Calculated properties

formula & space group & theory & mean atomic volume [A^3/atom] & measured \\
\hline
Rb$_{3}$LuSc$_{2}$Po$_{6}$ & #12 & DFT (r2SCAN) & 37.6 & - \\
YScSi & #139 & r2SCAN+D3(BJ) & 22.5 & - \\
Ir$_{5}$Pd & #123 & DFT (r2SCAN) & 14.4 & - \\
LiI (lithium iodide) & #225 & hybrid DFT (HSE06) & 26.8 & volume = 27.00 Å³/atom (diffraction) \\
ordered YAuSi$_{0.25}$Ge$_{0.75}$ & #8 & DFT (r2SCAN) & 20.8 & - \\
Y$_{5}$PtS$_{4}$ & #139 & SevenNet-l3i5 (machine-learned potential) & 22.0 & - \\
TiCoGa$_{2}$ & #63 & DFT (PBEsol) & 13.9 & - \\
W$_{2}$RuNi$_{2}$Si$_{4}$ & #156 & DFT (r2SCAN) & 14.7 & - \\
Ba$_{8}$Ca & #139 & PET-MAD-S 1.6 (machine-learned potential) & 62.4 & - \\
In$_{3}$Bi$_{3}$S$_{8}$ & #166 & DFT (PBEsol) & 26.3 & - \\
FeAl3 & P42/mnm & DFT (PBEsol) & 15.2 & - \\
LaPt$_{4}$Pd & #191 & DFT (PBEsol) & 18.2 & - \\
Ta2RuAl3 & P63/mmc & DFT (r2SCAN) & 15.3 & - \\
chalcopyrite cadmium silicon diarsenide & - & hybrid DFT (HSE06) & 23.9 & - \\
TiNb2Ge6 & C222 & HSE03 & 15.9 & - \\
ZrNbNi$_{2}$Ge$_{4}$ & #99 & DFT (PBEsol) & 15.2 & - \\
Ta7Fe6 & R-3m & EAM (force field) & 14.4 & - \\
PtPdV$_{6}$Ge$_{4}$ & #6 & DFT (r2SCAN) & 14.1 & - \\
Cd$_{3}$AlGa$_{2}$As$_{3}$Se$_{3}$ & #8 & DFT (PBEsol) & 25.2 & - \\
BaCa4Te3Se2 & Cm & DFT (PBEsol) & 30.7 & - \\
ordered Hf$_{0.75}$Zr$_{0.25}$IrSb & #111 & DFT (r2SCAN) & 21.4 & - \\
V$_{3}$SnSe$_{8}$ & #164 & BEEF-vdW & 24.1 & - \\
PtPdSi$_{2}$ & #11 & PET-MAD-S 1.6 (machine-learned potential) & 15.0 & - \\
SrZrPdTe$_{3}$ & #11 & PET-OMAD-S+D3(BJ) (machine-learned potential) & 25.4 & - \\